| formula | symmetry | case | method | remark | result | experimental value |
|---|---|---|---|---|---|---|
| As1 Au1 S1 | #4 | - | r2SCAN+rVV10 | - | magnetic moment 0.00 μB/atom | - |
| Al9 Ca1 Fe3 | #12 | compare: mixture | PBEsol against the same mixture relaxed again | - | energy above the competing phase assemblage at the GGA-PBEsol level 21 meV atom⁻¹ | - |
| Ge1 S3 Sc4 | #65 | - | r2SCAN meta-GGA | - | bulk elastic modulus 96 GPa | - |
| (40-3)-oriented Nb2 Pt1 Te6 surface | #12 | - | r2SCAN+D4 | - | specific surface energy 0.25 J m-2 | - |
| B1 Co4 Tb1 | #191 | - | r2SCAN meta-GGA | - | crystallographic density Dx 9.13 g/cm^3; decomposition energy (negative if stable) 53 meV atom⁻¹; electronic density of states at the Fermi level N(EF) 0.55 per eV per atom | - |
| Cr8 O21 | #1 | - | r2SCAN, with HSE06's ε∞ | - | highest zone-centre vibrational frequency including the LO shift 1098 cm-1; static birefringence 0.502 | - |
| Ca1 Nb2 O4 | #57 | - | r2SCAN meta-GGA | - | electronic part of the relative permittivity (εel) 7.91; lowest optical phonon frequency ω_opt(Γ) 48 cm-1; highest zone-centre vibrational frequency including the LO shift 716 cm-1 | - |
| chalcopyrite-type LiPN2 | - | - | G0W0@r2SCAN | - | calculated direct QP gap (G₀W₀+SOC) 6.88 eV; calculated minimum direct gap minus fundamental gap from G0W0 with spin-orbit coupling 0.93 eV | - |
| HfNi2Si3 | I4/mmm | - | r2SCAN meta-GGA | - | G-modulus 59 GPa; Young's modulus (Y) 154 GPa | - |
| As4 In2 Mg1 Sn1 | #121 | - | r2SCAN's bands fitted to HSE06's (with spin-orbit coupling) | - | input bandgap (HSE06+SOC) 0.85 eV | - |
| (112)-oriented ordered InAs0.5P0.5 surface | #115 | - | r2SCAN meta-GGA | - | specific surface energy 0.64 J m-2 | - |
| As1 Cl4 Cs1 | #57 | - | r2SCAN meta-GGA | - | magnetic moment 0.00 μB/atom | - |
| (21-30)-oriented Ga1 Lu1 O3 surface | #185 | - | r2SCAN meta-GGA | - | specific surface energy 1.17 J m-2 | - |
| Ca3 N1 | #164 | wavelength: 1064, thickness: 10 | PBEsol, for the best-conducting or the mean polarisation | above a zero of ε1 at 2.42 eV that is too damped to count | ħω_p of the lowest plasmon (most conductive polarisation or polarisation average) 10.46 eV | - |
| Hg3 Se2 Te1 | #9 | - | HSE06 hybrid DFT | - | calculated band gap 0.00 eV | - |
| ilmenite NaSbO3 | - | - | r2SCAN+rVV10 | - | lattice contribution to the thermal conductivity at room temperature, maximized over direction (Boltzmann equation, r2SCAN functional) 12.76 W/m-K | - |
| (11-21)-oriented Al2 Cu3 Pd4 surface | #164 | - | r2SCAN meta-GGA | - | specific surface energy 1.78 J m-2 | - |
| Zn4TeS3 | P-43m | - | HSE06 hybrid DFT | - | calculated Eg^dir 2.30 eV | - |
| fcc Pr | - | - | r2SCAN+rVV10 | - | cell volume per atom 35.8 Å3/atom | volume = 34.37 Å³/atom (diffraction) |
| NiAs-type MgTe | #194 | - | HSEsol | - | magnetic moment 0.00 μB/atom | - |
| Hf3 O1 Zn1 | #63 | - | Meep, on r2SCAN+rVV10 | - | WGP extinction ratio at 193 nm 22.1 dB; 193 nm transmittance as a wire-grid polarizer 28 % | - |
| S5 Ti1 | #63 | - | rev-vdW-DF2 | - | crystallographic density Dx 2.86 g/cm^3; decomposition energy (negative if stable) 69 meV atom⁻¹; electronic density of states at the Fermi level N(EF) 0.01 per eV per atom | - |
| β-NaVO3 | #62 | - | r2SCAN meta-GGA | - | lattice contribution to the thermal conductivity along a at room temperature (Boltzmann transport, r2SCAN functional) 1.27 W/m-K; component of the lattice thermal conductivity tensor along b at room temperature (DFT-r2SCAN, BTE) 3.93 W/m-K; phonon thermal conductivity along the c axis at room temperature from r2SCAN Boltzmann transport calculations 0.95 W/m-K; phonon mean free path at 50% cumulative lattice thermal conductivity at room temperature (BTE, r2SCAN) 3.3 nm; directionally averaged lattice thermal conductivity κl at room temperature for a monoisotopic composition (Peierls–Boltzmann equation, r2SCAN) 2.06 W/m-K; Γ_4ph/Γ_total of heat-carrying phonons at room temperature (r2SCAN, BTE) 21.6 % | - |
| In1 Na4 O24 Sc3 Si8 | #3 | - | HSE06 hybrid DFT | - | calculated band gap 6.65 eV | - |
| RbAuS3 | C2/c | - | r2SCAN+rVV10 | - | crystallographic density Dx 4.69 g/cm^3; E_coh 3.30 eV atom⁻¹ | - |
| Ag4 Ga4 Sr3 | #71 | - | DFT-LDA | - | G-modulus 19 GPa; Young's modulus (Y) 52 GPa | - |
| AgAl3Sb2Te2 | P-4m2 | - | DD-RSH-CAM with spin-orbit coupling | - | calculated band gap 1.59 eV | - |
| BeCdSn2P4 | I-4 | - | r2SCAN+rVV10 | - | crystallographic density Dx 4.49 g/cm^3; decomposition energy (negative if stable) 24 meV atom⁻¹; E_coh 3.50 eV atom⁻¹ | - |
| Se4 Sn3 | #166 | - | HSE06+D3 | - | calculated band gap 0.00 eV | - |
| Ag1 P1 Pt1 S2 | #14 | - | HSE06+D3 | - | E_form -0.46 eV atom⁻¹ | - |
| As1 Br6 Cs2 Na1 | #225 | - | r2SCAN+rVV10 | - | G-modulus 13 GPa; Young's modulus (Y) 32 GPa | - |
| MgCd2Se3 | Cmc21 | - | DD-r2SCANH with spin-orbit coupling | - | excess of the smallest direct bandgap over the fundamental bandgap at the DD-r2SCANH level 0.00 eV | - |